{"formula": "tetragonal ordered CdSe0.25S0.25Te0.5", "sg": "I-4", "xc": "r²SCAN", "volume [Å³ per atom]": 31}
{"formula": "LaSb2", "sg": "P4/nmm", "xc": "GGA-PBEsol", "volume [Å³ per atom]": 29}
{"formula": "rhombohedral PS6SbSn", "sg": "R3", "xc": "GGA-PBEsol", "volume [Å³ per atom]": 21}
{"formula": "rhombohedral Fe3Mn3Pt2", "sg": "R-3m", "case": "at 1.5 GPa", "xc": "PET-OMat-S (machine-learned potential)", "remark": "not the ground state", "volume [Å³ per atom]": 13}
{"formula": "monoclinic Se2TiTl", "sg": "C2/c", "xc": "GGA-PBEsol", "volume [Å³ per atom]": 28}
{"formula": "hexagonal AlC2HgNb4", "sg": "P-6m2", "xc": "r²SCAN", "volume [Å³ per atom]": 15}
{"formula": "rhombohedral ordered Mg0.5Cd0.5Se0.5Te0.5", "sg": "R3m", "xc": "HSE", "volume [Å³ per atom]": 31}
{"formula": "RbNa5As2", "sg": "P3m1", "xc": "r²SCAN", "volume [Å³ per atom]": 28}
{"formula": "hexagonal Al3Ga2N6Na3", "sg": "P-6", "xc": "GGA-PBEsol", "volume [Å³ per atom]": 12}
{"formula": "tetragonal FeIrSi2Y", "sg": "I-4m2", "xc": "HISS+SOC", "volume [Å³ per atom]": 15}
{"formula": "rhombohedral As2CrSe6", "sg": "R3", "xc": "rev-vdW-DF2", "volume [Å³ per atom]": 26}
{"formula": "tetragonal AuGa2Ta", "sg": "P4/mmm", "xc": "MS2", "volume [Å³ per atom]": 16}
{"formula": "rhombohedral AgN4Sr8", "sg": "R-3m", "xc": "GGA-PBEsol", "volume [Å³ per atom]": 28}
{"formula": "orthorhombic Cd2SSnTe2", "sg": "Imm2", "xc": "GGA-PBEsol", "volume [Å³ per atom]": 26}
{"formula": "SrSi2-type BaSi2", "case": "+1.5% biaxial strain in the (001) plane", "xc": "WC", "volume [Å³ per atom]": 25, "experiment": "unstrained BaSi2 (P-3m1): volume = 25.20 Å³/atom (diffraction)"}
{"formula": "tetragonal Al2In5Sb7", "sg": "I-4m2", "xc": "PET-OMat-S (machine-learned potential)", "volume [Å³ per atom]": 35}
{"formula": "tetragonal Au3Mg", "sg": "I4/mmm", "case": "+1% uniaxial strain along [001]", "xc": "MACE-MPA-0 (machine-learned potential)", "volume [Å³ per atom]": 18, "experiment": "unstrained Au3Mg (Cmcm): volume = 16.92 Å³/atom (diffraction)"}
{"formula": "hexagonal ordered Hf0.5Zr0.5CuGa", "sg": "P-6m2", "case": "P-6m2 order with 50% unlike pairs", "xc": "PET-OMAD-S (machine-learned potential)", "volume [Å³ per atom]": 16}
{"formula": "tetragonal CuRbSi2", "sg": "P42/mmc", "xc": "HSE", "remark": "doubtful: two programs disagree under PBEsol", "volume [Å³ per atom]": 45}
{"formula": "PbCd6S7", "sg": "R3m", "xc": "r²SCAN", "volume [Å³ per atom]": 27}
{"formula": "Au2CuAlTe4", "sg": "Aem2", "case": "at 1.5 GPa", "xc": "PET-OMat-S (machine-learned potential)", "volume [Å³ per atom]": 29}
{"formula": "cubic NiReSn", "sg": "P-43m", "xc": "GGA-PBEsol", "volume [Å³ per atom]": 16}
{"formula": "tetragonal CrN3Ti2", "sg": "I4/mmm", "xc": "LAK", "volume [Å³ per atom]": 10}
{"formula": "orthorhombic Na3NbSe2Te2", "sg": "Fmm2", "xc": "HSE", "volume [Å³ per atom]": 30}